Within HSEsol, Hg6S3SeTe2 (space group P3m1) is found to have a calculated band gap of 0.00 eV.
Within HSE03, TiSn2S4Se2 (space group P3m1) is found to have a calculated band gap of 0.72 eV.
Within PBE, hexagonal Mg$_6$AlSn (space group P-6m2) ((11-20) in-plane biaxial strain of +0.75%) is found to have a calculated band gap of 0.00 eV.
Within PBEsol, a nanosheet of AlSe is found to have a calculated band gap of 1.58 eV.
Within PBE, hexagonal BeGa$_2$P$_2$S (space group P-6m2) is found to have a calculated band gap of 0.00 eV.
sulvanite Cu3NbS4 (space group P-43m) (-1% uniaxial strain along [001]) was studied in LDA, where its calculated band gap equals 1.62 eV.
trigonal Cd$_3$S$_2$Te (space group P3m1) was studied in LDA, where its calculated band gap equals 0.00 eV.
Within r2SCAN+rVV10, tetragonal Al$_2$GaBAs$_4$ (space group P-42m) ((001) in-plane biaxial strain of -1.2%) is found to have a calculated band gap of 0.84 eV.
Within PBE+D3(BJ), rhombohedral Sr$_2$NCl (space group R-3m) ((0001) in-plane biaxial strain of +2%) is found to have a calculated band gap of 1.86 eV.
Experiment gives unstrained FeB (Pnma) a band gap of 0 eV (a metal, no gap). Within PBE, β-FeB (space group Pnma) (+2.25% uniaxial strain along [010], other dimensions held) is found to have a calculated band gap of 0.00 eV.
In the lab, unstrained SrCu2O2 (I41/amd) shows a band gap of 3.34 eV (polycrystal, spectroscopic ellipsometry). SrCu2O2 (space group I41/amd) (-1% biaxial strain in the (110) plane) was studied in PBE, where its calculated band gap equals 1.80 eV.
Within HSE06@PBE, α-cristobalite-like CO$_2$ (space group P4$_1$2$_1$2) is found to have a calculated band gap of 9.02 eV.
Within GW (G₀W₀@PBE), cubic RbNbO$_3$ (space group Pm-3m) is found to have a calculated band gap of 2.09 eV.
Within HSE06@PBE, cubic ZrOS (space group P2$_1$3) ((001) in-plane biaxial strain of +2.25%) is found to have a calculated band gap of 3.66 eV.
Within LDA, WMoS3Se (space group P3m1) (+2% biaxial strain in the (0001) plane) is found to have a calculated band gap of 0.62 eV.
In experiments on unstrained MnTe (NiAs type, P63/mmc), the band gap is 1.3 eV. Within r2SCAN, MnTe (space group P63/mmc) (+2.4% biaxial strain in the (0001) plane, other dimensions held) is found to have a calculated band gap of 0.00 eV.
Experimentally, unstrained SiO2 (amorphous, fused silica) has a band gap of 8.9 eV. orthorhombic tridymite (SiO$_2$) (space group C222$_1$) ([010] axis strained uniaxially by +4.5%) was studied in GW (G₀W₀@PBEsol), where its calculated band gap equals 8.63 eV.
Sr2ZrSnO6 (space group C2/m) was studied in HSE06@PBE, where its calculated band gap equals 5.57 eV.
Within HSE06@PBE, orthorhombic SnSi$_2$O$_6$ (space group C222) (at the lattice parameters of GeSi$_2$O$_6$) is found to have a calculated band gap of 5.23 eV.
Within PBE+D3, tetragonal CsP$_4$F$_{13}$ (space group I-4) is found to have a calculated band gap of 4.63 eV.
Within LDA, SnPbSSe (space group Pm) is found to have a calculated band gap of 0.68 eV.
A sheet of NiSBr (on the lattice of CrSBr) was studied in PBE, where its calculated band gap equals 0.00 eV.
Measurements on HfO2 (monoclinic, P21/c) find a band gap of 5.8 eV. rutile HfO$_2$ was studied in PBE, where its calculated band gap equals 3.98 eV.
When unstrained CdSiAs2 (chalcopyrite, I-42d) is measured, the band gap is 1.55 eV (298 K, direct). Within PBE, rhombohedral CdSiAs$_2$ (space group R3m) ((0001) in-plane biaxial strain of +1.2%) is found to have a calculated band gap of 0.00 eV.